Benchmark for Sr2FeO4 (I4/mmm)

Lattice constant c. Calculations give 12.44 Å with PBE. Measurements give 12.374 Å (1.8 K, neutron powder diffraction) and 12.391 Å (300 K, synchrotron powder X-ray diffraction).

Lattice constant a. Calculations give 3.868 Å with PBE. In the lab it is 3.846 Å (1.8 K, neutron powder diffraction) and 3.863 Å (300 K, synchrotron powder X-ray diffraction).